{"compound": "Ba₂HfPbO₆", "space_group": "P4/mmm, No. 123", "system": "Sb dopant on a Pb site, sublattice concentration 1/4", "method": "GGA-PBE", "substitution energy [eV]": -1.84}
{"compound": "Ti₂Cu", "space_group": "I4/mmm, No. 139", "method": "PET-OMat-S (machine-learned potential)", "volume [Å³ per atom]": 15.4}
{"compound": "α-tin(II) oxide", "system": "ultrathin sheet, thickness 1 layer", "method": "LDA", "electron affinity [eV]": 2.51, "experiment": "SnO (P4/nmm): electron affinity = 3.8 eV (printed film about 4 nm thick, UPS)"}
{"compound": "yttrium(III) nitride", "system": "(001) surface slab, thickness ~7 Å, In replacing the outermost Y atoms", "method": "r²SCAN", "remark": "doubtful", "work function [eV]": 4.88}
{"compound": "SnSiGe₂O₈", "space_group": "P1̄, No. 2", "method": "GGA-PBE", "mean electron effective mass [electron masses]": 0.19}
{"compound": "(112̄0) L11 NiCu surface", "space_group": "R3̄m, No. 166", "system": "t_film = 5.0 Å", "method": "GGA-PBE", "net magnetic moment [μB per atom]": 0.23}
{"compound": "(111) Cu3Au-type AuAg₃ surface", "system": "t_film = 7.0 Å", "method": "PET-MAD-S 1.6 (machine-learned potential)", "surface energy [J/m²]": 0.94}
{"compound": "Ga₃Al₉O₁₆N₂", "space_group": "P1, No. 1", "system": "dopants close together", "method": "MACE-MPA-0 (machine-learned potential)", "interaction energy of the pair (negative for attraction) [eV]": 0.520}
{"compound": "trimanganese silicide", "space_group": "Fm3̄m, No. 225", "method": "MACE-MPA-0 (machine-learned potential)", "volume [Å³ per atom]": 10.9, "experiment": "volume = 11.71 Å³/atom (diffraction)"}
{"compound": "InGa₅As₂Sb₄", "space_group": "P3m1, No. 156", "system": "S dopant on an As site (next to 4 Ga), sublattice concentration 1/6", "method": "r²SCAN", "lattice constant a [Å]": 4.304, "lattice constant c [Å]": 20.89, "mean distance from the doped site to its 4 nearest neighbours [Å]": 2.581, "change in volume per atom [%]": 0.298}
{"compound": "In₂S₂Te", "space_group": "C2, No. 5", "method": "GGA-PBE", "formation energy [eV per atom]": -0.38}
{"compound": "Si₂CGe", "space_group": "Pmn2₁, No. 31", "method": "GGA-PBEsol", "formation energy [eV per atom]": 0.29}
{"compound": "SnGe", "space_group": "F-43m", "system": "P substituting for Ge, 12.5% P", "method": "PBE+D3", "density of states within about 0.4 eV of the Fermi level [states/eV per atom]": 0.169}
{"compound": "cadmium silicon diphosphide", "system": "(112̄0) surface slab, thickness ≈ 8 Å, indices referred to the ordered cell, As substituted for the outermost P", "method": "HSE06", "computed band gap [eV]": 1.08}
{"compound": "(112̄0) calcium nitride chloride surface", "space_group": "R3̄m, No. 166", "system": "t_film = 9.0 Å", "method": "GGA-PBE", "electron affinity [eV]": 0.93}
{"compound": "ordered GaP₀.₅Sb₀.₅", "space_group": "R3m, No. 160", "method": "r2SCAN+D3(BJ)-ATM", "formation energy [eV per atom]": -0.28}